Calculated properties

Bi2CaO4 [C2/m] by LDA → mean atomic volume 16.7 Å3/atom
GaPd2Sr [P63/mmc] by SevenNet-l3i5 (machine-learned potential) → mean atomic volume 22.3 Å3/atom
Se3SrZr [Pnma] by r2SCAN → mean atomic volume 26.2 Å3/atom
Ti3Cu2Al4 [C2/m] by PET-MAD-S 1.6 (machine-learned potential) → mean atomic volume 14.9 Å3/atom
Ti3Zn [Pm-3m] by SG4 → mean atomic volume 15.6 Å3/atom
HfMn4As2 [P42/mnm] by PBEsol → mean atomic volume 12.9 Å3/atom
Zn4Hg4SeSTe6 [Cm] by BEEF-vdW → mean atomic volume 32.0 Å3/atom
CdCu2SSiTe3 [Pc] by PBEsol → mean atomic volume 25.0 Å3/atom
TiIr2 [Cmmm] by r2SCAN → mean atomic volume 14.6 Å3/atom
1T-Se2Ti by optPBE-vdW → mean atomic volume 22.9 Å3/atom; vs lab value: volume = 21.60 Å³/atom (diffraction)
Co3Ge2Ru3Si [P-62m] by PBEsol → mean atomic volume 12.5 Å3/atom
Ca3InN3 [Cmcm] by r2SCAN → mean atomic volume 17.1 Å3/atom
Ag4Cu3Ni2 [C2/m] by r2SCAN → mean atomic volume 13.8 Å3/atom
InLaMg2Si [I4mm] by r2SCAN → mean atomic volume 23.9 Å3/atom
Al2Ni4TiZr [P4/mmm] by PBEsol → mean atomic volume 13.1 Å3/atom
Ag2GaInS4 [C2/m] by r2SCAN → mean atomic volume 22.2 Å3/atom
InSe2 [C2/m] by rVV10 → mean atomic volume 27.2 Å3/atom
GaZr2 [P63/mmc] by r2SCAN → mean atomic volume 20.0 Å3/atom; vs lab value: GaZr2 (I4/mcm): volume = 20.39 Å³/atom (diffraction)
Co4Ni2PdPt [Pm] by PBEsol → mean atomic volume 11.8 Å3/atom
AgPt4 [R-3m] by EAM (force field) → mean atomic volume 15.2 Å3/atom
AgBi8Cu3Pt4 [P-3m1] by PET-MAD-S 1.6 (machine-learned potential) → mean atomic volume 22.8 Å3/atom
CdHgSe2Te2Zn2 [Pm] by PET-MAD-S 1.6 (machine-learned potential) → mean atomic volume 28.8 Å3/atom
BiSSc2 [R-3m] by PBEsol → mean atomic volume 21.1 Å3/atom
Ba3Ni2O8Sr [Amm2] by PET-OMat-S (machine-learned potential) → mean atomic volume 15.0 Å3/atom